Calculated properties

triclinic BaGa2SiSe6 (space group #1) by DFT-r2SCAN (remark: without LO-TO splitting) → highest Γ-point phonon frequency 435 cm⁻¹
monoclinic Te7O12F4 (space group #15) by r2SCAN+rVV10 (remark: without LO-TO splitting) → highest Γ-point phonon frequency 796 cm⁻¹
monoclinic Ca(IO3)2 (space group #4) by DFT-r2SCAN (remark: without LO-TO splitting) → highest Γ-point phonon frequency 847 cm⁻¹
KNb3O8 (space group Cmcm) by DFT-r2SCAN (remark: without LO-TO splitting) → highest Γ-point phonon frequency 993 cm⁻¹
KSeCN (space group R3m) by r2SCAN+rVV10 (remark: without LO-TO splitting) → highest Γ-point phonon frequency 2103 cm⁻¹; vs experiment: KSeCN (P21/c): highest zone-centre phonon = 2074 cm⁻¹ (powder, Raman)
rhombohedral ZnGa2ZrN4 (space group #160) by r2SCAN+rVV10 (remark: without LO-TO splitting) → highest Γ-point phonon frequency 754 cm⁻¹
Pd3Sc2Te3 (space group Imm2) by r2SCAN+rVV10 (remark: without LO-TO splitting) → highest Γ-point phonon frequency 241 cm⁻¹
orthorhombic SrCaZr2O6 (space group #31) by DFT-r2SCAN (remark: without LO-TO splitting) → highest Γ-point phonon frequency 778 cm⁻¹
demicheleite-(Cl) (BiSCl) by r2SCAN+rVV10 (remark: without LO-TO splitting) → highest Γ-point phonon frequency 298 cm⁻¹
cubic Cs2TlAlF6 (space group #225) by DFT-r2SCAN (remark: without LO-TO splitting) → highest Γ-point phonon frequency 538 cm⁻¹
monoclinic KMgBO3 (space group #12) by r2SCAN+rVV10 (remark: without LO-TO splitting) → highest Γ-point phonon frequency 1292 cm⁻¹
hexagonal Sm3WO6(BO3) (space group #173) by DFT-r2SCAN (remark: without LO-TO splitting) → highest Γ-point phonon frequency 1329 cm⁻¹
orthorhombic Ba3Br5F (space group #38) by r2SCAN+rVV10 (remark: without LO-TO splitting) → highest Γ-point phonon frequency 203 cm⁻¹
SrCaIBr3 (space group P21) by DFT-r2SCAN (remark: without LO-TO splitting) → highest Γ-point phonon frequency 185 cm⁻¹
rhombohedral Ba2NdSbO6 (space group #148) by DFT-r2SCAN (remark: without LO-TO splitting) → highest Γ-point phonon frequency 741 cm⁻¹
HgCdS2 (space group R-3m) by r2SCAN+rVV10 (remark: without LO-TO splitting) → highest Γ-point phonon frequency 389 cm⁻¹
Au2SnBr6 (space group Fddd) by r2SCAN+rVV10 (remark: without LO-TO splitting) → highest Γ-point phonon frequency 267 cm⁻¹
betaII-Li2ZnSiO4 by DFT-r2SCAN (remark: without LO-TO splitting) → highest Γ-point phonon frequency 926 cm⁻¹
LiAs (space group P212121) by DFT-r2SCAN (remark: without LO-TO splitting) → highest Γ-point phonon frequency 337 cm⁻¹
Ba(N3)2 (space group C2/m) by DFT-HSE06 (remark: without LO-TO splitting) → highest Γ-point phonon frequency 2218 cm⁻¹